Computed values

formula	symmetry	case	measured	functional	remark	result
Ca2MgN2	Cc	-	-	DFT (r2SCAN)	-	mass per unit volume 2.730 g/cc; nearest-neighbor distance averaged over all atoms 2.185 Å; lattice constant a 10.50 Å; lattice constant b 5.823 Å; cell length c 6.230 Å; conventional-cell β 122.2 deg
BaMg₂AgSi	I4mm, #107	-	-	DFT (r2SCAN)	-	ΔEf -0.32 eV atom⁻¹
InGa₂P₂As	Cm, #8	-	-	DFT-PBEsol	doubtful	mean clamped-ion dielectric constant 12.00; orientation-averaged phonon thermal conductivity at 300 K 27.45 W/mK; average lattice thermal conductivity of the isotopically pure crystal at 300 K 27.85 W/mK; polarization-averaged long-wavelength refractive index 3.464
LuScGe₂	Amm2, #38	-	-	MACE-MPA-0 (machine-learned potential)	-	average volume per atom 20.5 Å³ per atom
ordered Zr₀.₂₅Ti₀.₇₅Au	P4mm, #99	-	-	WC	-	DOS within ~0.2 eV of EF 0.556 states/eV per atom
Au7Cu	Fm-3m	-	-	SG4	-	average volume per atom 16.4 Å³ per atom
ordered AlAs₀.₄Sb₀.₆	I4̄m2, #119	biaxially strained by +2% in the (001) plane, cell otherwise fixed	-	MS0	-	theoretical electronic band gap 1.30 eV
NbVCN	P6̄m2, #187	-	-	MN15-L	-	net spin moment 0.28 μB per atom
Sr2CaPbTe4	P2/m	+1.5% uniaxial strain along [001], other dimensions held	-	GW (G0W0 from r2SCAN)	-	theoretical direct band gap 3.073 eV
Nb5Ir	P2/m	-	-	MACE-MPA-0 (machine-learned potential)	-	average volume per atom 17.4 Å³ per atom
ordered Hf₀.₅Zr₁.₅Ge₀.₅Si₀.₅	C2, #5	-	-	hybrid DFT (HSE06)	-	DOS within ~0.4 eV of EF 0.396 states/eV per atom; Γ-point frequency of the computational cell's topmost phonon branch 326.4 cm-1; energy relative to the composition-weighted average of Hf₄GeSi and Zr₄GeSi in their I422 forms 0.424 meV atom⁻¹
CaZnGa₂Si	Imm2, #44	-	-	PET-OMat-S (machine-learned potential)	without LO-TO splitting	highest phonon wavenumber at q = 0 (without LO–TO splitting) 332 cm-1
La₂PdGa	Amm2, #38	-	-	DFT-PBEsol	-	min. optical phonon freq. at Γ (imag. as negative) 52.03 cm-1
Y₂Rh₂Sb	Immm, #71	-	-	PET-OMat-S (machine-learned potential)	without LO-TO splitting	highest phonon wavenumber at q = 0 (without LO–TO splitting) 186 cm-1
CaBi₂	P2₁/m, #11	at the lattice parameters of CaSb₂	unstrained CaBi2 (Cmcm): band gap = 0 eV (a metal, no gap)	AM05	-	theoretical electronic band gap 0.00 eV
Ga₂Te₅	I4/m, #87	+2.4% axial strain along [001] at fixed cross-section	Ga2Te5 (I4/m): smallest direct gap = 1.36 eV (film, optical absorption corrected for scattering)	DFT (r2SCAN)	-	theoretical direct band gap 1.354 eV